{"formula": "Mn2AlB2 MAB phase", "case": "+2.4% [100] uniaxial strain", "xc": "GGA-PBE", "maximum distance from B to its first-shell neighbors [Å]": 1.759, "average lateral strain [%]": -0.672}
{"formula": "Al1 In1 O3", "sg": "I4/mcm, No. 140", "case": "fixed YAlO3 cell", "xc": "mBJ", "computed minimum direct band gap [eV]": 2.059}
{"formula": "C3 Ge1 Si3 Sn1", "sg": "P3m1, No. 156", "case": "under 6 GPa pressure", "xc": "GGA-PBE", "near-Fermi-level density of states (DOS, window half-width ≈ 0.2 eV) [states/eV per atom]": 0.220}
{"formula": "fluorite-type CoSi2", "sg": "Fm-3m", "xc": "GGA-PBEsol", "lowest zone-centre optic mode frequency (negative when imaginary) [cm^-1]": 341.1}
{"formula": "O2 Zr1", "sg": "P42/nmc, No. 137", "case": "biaxially strained by -3% in the (100) plane", "experiment": "unstrained O2 Zr1 (P42/nmc): volume = 11.16 Å³/atom (diffraction)", "xc": "rigid-ion Morse (force field)", "remark": "doubtful", "volume [Å3/atom]": 10.6}
{"formula": "BaSrTi2O6", "sg": "P4/mmm", "xc": "DFT-LDA", "crystal density [g/cm³]": 5.814, "mean nearest-neighbor separation [Å]": 2.102, "unit-cell edge length a [Å]": 3.905, "cell parameter along the c axis [Å]": 7.804, "average Ti-site bond length (6 nearest neighbors) [Å]": 1.952}
{"formula": "ordered Ge0.25Si0.75", "sg": "P-6m2, No. 187", "experiment": "Ge0.25Si0.75 (diamond-type random alloy, Fd-3m): highest zone-centre phonon = 502 cm⁻¹ (film, 300 K, Raman scattering)", "xc": "optB88-vdW", "remark": "without LO-TO splitting", "ω_max(Γ) [cm^-1]": 481}
{"formula": "2H-WTe2", "sg": "P63/mmc", "xc": "GGA-PBE", "computed minimum direct band gap [eV]": 1.012}
{"formula": "Sr2LaTaO6", "sg": "Pmm2", "xc": "GGA-PBEsol", "formation energy per atom [eV/atom]": -3.01}
{"formula": "Sn2GeSe6", "sg": "P-31m", "case": "+1.2% biaxial strain in the (0001) plane", "xc": "PBEsol+D3", "computed bandgap energy [eV]": 0.29}
{"formula": "Al1 As1 B1 N1", "sg": "R3m, No. 160", "xc": "SCAN", "computed bandgap energy [eV]": 0.55}
{"formula": "ordered CsBa1.5Sr1.5", "sg": "R3m, No. 160", "xc": "PET-OMat-S (machine-learned potential)", "remark": "without LO-TO splitting", "ω_max(Γ) [cm^-1]": 70}
{"formula": "cubic BaTiO3", "sg": "Pm-3m", "experiment": "band gap = 3.41 eV (thermal gap from high-temperature equilibrium conductivity (above 600 C), conductivity minimum vs PO2)", "xc": "WC", "computed bandgap energy [eV]": 1.73}
{"formula": "MgZr2O5", "sg": "Cmcm", "xc": "TPSS", "conduction-band effective mass [m_0]": 1.54}
{"formula": "ordered Hf0.8Ti0.2N", "sg": "I4/mmm, No. 139", "case": "biaxially strained by -0.5% in the (001) plane", "xc": "DFT-LDA", "computed bandgap energy [eV]": 0.00}
{"formula": "ordered Na0.5Li0.5S", "sg": "P63/mmc, No. 194", "xc": "GGA-PBEsol", "volume [Å3/atom]": 18.7}
{"formula": "I1 Sb1 Zn2", "sg": "P-6m2, No. 187", "xc": "GGA-PBEsol", "crystal density [g/cm³]": 6.453, "mean nearest-neighbor separation [Å]": 2.824, "unit-cell edge length a [Å]": 4.057, "cell parameter along the c axis [Å]": 6.850, "average Sb-site bond length (6 nearest neighbors) [Å]": 2.737}
{"formula": "ordered W0.75Mo0.25", "sg": "P2/m, No. 10", "case": "biaxially strained by -1.6% in the (100) plane", "xc": "GGA-PBE", "unit-cell edge length a [Å]": 2.797, "b [Å]": 4.411, "cell parameter along the c axis [Å]": 5.180, "crystal density [g/cm³]": 17.07, "mean nearest-neighbor separation [Å]": 2.708, "minimum first-shell distance around W [Å]": 2.707}
{"formula": "Cu1 I2 P2 Ru2", "sg": "F-43m, No. 216", "case": "-0.5% [111] uniaxial strain", "xc": "GGA-PBEsol", "near-Fermi-level density of states (DOS, window half-width ≈ 0.4 eV) [states/eV per atom]": 0.441}
{"formula": "Mo1 O2", "case": "two-dimensional (2D) nanosheet", "xc": "GGA-PBEsol", "average in-plane Young's modulus Y2D [N/m]": 218.4}
{"formula": "Co3 Fe2 Ga1", "sg": "P4/mmm, No. 123", "xc": "GGA-PBEsol", "volume [Å3/atom]": 11.1}
{"formula": "O5 Pb1 S2", "sg": "P21/c, No. 14", "case": "biaxially strained by +3% in the (001) plane", "xc": "GGA-PBE", "hole effective mass (harmonic mean over directions) [m_0]": 1.721}
{"formula": "perovskite RbMnF3", "xc": "PBEsol0", "remark": "not the ground state", "total magnetic moment per atom [μB per atom]": 1.00}
{"formula": "Mo2 Nb1 Re1 S8", "sg": "P3m1, No. 156", "case": "biaxially strained by +1.5% in the (0001) plane", "xc": "rev-vdW-DF2", "volume [Å3/atom]": 18.5}
{"formula": "marcasite FeTe2", "sg": "Pnnm, No. 58", "case": "+1% [010] uniaxial strain", "experiment": "unstrained FeTe2 (Pnnm): band gap = 0.35 eV (electrical transport)", "xc": "GGA-PBEsol", "computed bandgap energy [eV]": 0.00}
{"formula": "In1 S3 Sb1", "case": "two-dimensional (2D) nanosheet, fixed BiSbS3 cell", "xc": "revTPSS", "electron affinity [eV]": 4.56}
{"formula": "N8 Sb3 V3", "sg": "Pm, No. 6", "xc": "PET-OMAD-S (machine-learned potential)", "volume [Å3/atom]": 16.0}
{"formula": "Cu1 I1 Li2 S3 Te1", "sg": "Cm, No. 8", "case": "biaxially strained by -1% in the (010) plane", "xc": "PBE+D3", "remark": "doubtful", "hole effective mass (harmonic mean over directions) [m_0]": 0.820}
{"formula": "Al1 F5 Fe1", "sg": "Immm, No. 71", "experiment": "a = 3.557, b = 6.203, c = 7.429 Å (diffraction, on the paper's own axes)", "xc": "GGA-PBEsol", "unit-cell edge length a [Å]": 3.563, "b [Å]": 6.184, "cell parameter along the c axis [Å]": 7.436, "crystal density [g/cm³]": 3.605, "mean nearest-neighbor separation [Å]": 1.817}
{"formula": "Li3SnC2", "sg": "Imm2", "case": "at 8 GPa", "xc": "GGA-PBE", "unit-cell edge length a [Å]": 3.721, "b [Å]": 5.301, "cell parameter along the c axis [Å]": 16.80, "crystal density [g/cm³]": 3.278, "mean nearest-neighbor separation [Å]": 1.900, "minimum first-shell distance around Li [Å]": 2.008}
{"formula": "Au1 Cu2 Pd1 Sn2", "sg": "I4mm, No. 107", "xc": "PET-OMat-S (machine-learned potential)", "GH [GPa]": 24.23, "isotropic Young's modulus in the Voigt–Reuss–Hill (VRH) scheme [GPa]": 66.91, "C11 [GPa]": 117.9, "C12 [GPa]": 78.27, "C13 [GPa]": 79.98, "C33 [GPa]": 127.9}
{"formula": "Ge2 Hf1 O8 Si1", "sg": "C2, No. 5", "xc": "GGA-PBE", "remark": "doubtful", "hole effective mass (harmonic mean over directions) [m_0]": 4.149}